Simulation summary

| Crystal | Space group | Case | Functional | Remark | V/N [Å³/atom] | expt. |
|---|---|---|---|---|---|---|
| RbK₂Br₃ | P3̄m1 | - | SevenNet-l3i5+D3(BJ) (machine-learned potential) | - | 37.1 | - |
| Fe₃Ir | Pm3̄n | - | SevenNet-0 (machine-learned potential) | - | 12.7 | - |
| InAsO₄ (indium(III) arsenate) | Cmcm | - | HSE06 | - | 13.3 | - |
| ScTaGa | P4/nmm | - | TM | - | 19.1 | - |
| SrTiPt₂Ga | I4̄m2 | (001) in-plane biaxial strain of -0.5% | LAK | - | 20.7 | - |
| Tl₂GeClBr₃ | Immm | - | r²SCAN | - | 33.2 | - |
| rock-salt NbC | Fm-3m | +0.75% uniaxial strain along [111] | r²SCAN | - | 11.3 | unstrained NbC (Fm-3m): volume 11.16 Å³/atom (diffraction) |
| L12 CrPd₃ | Pm3̄m | - | HSE06 | not the ground state | 15.0 | - |
| GeCSi₆ | Pm | - | LDA | - | 17.0 | - |
| WZ aluminum arsenide | - | - | GFN1-xTB (tight binding) | - | 21.7 | AlAs (F-43m): volume 22.67 Å³/atom (diffraction) |
| Be₄Se₃O | P4̄3m | - | r²SCAN | - | 14.2 | - |
| chalcopyrite LISe | I4̄2d | - | PBEsol | - | 25.8 | - |
| YAg2 | I4/mmm | - | optB88-vdW | - | 21.7 | - |
| NaAlSe2 | I4/mcm | - | r²SCAN | - | 23.0 | NaAlSe2 (C2/c): volume 24.88 Å³/atom (diffraction) |
| Be₃Hg₂ZnS₆ | P3m1 | - | MS0 | - | 18.7 | - |
| Zr₃Ti₃Ge₂As | P6̄2m | (0001) in-plane biaxial strain of -1% | r²SCAN | - | 17.8 | - |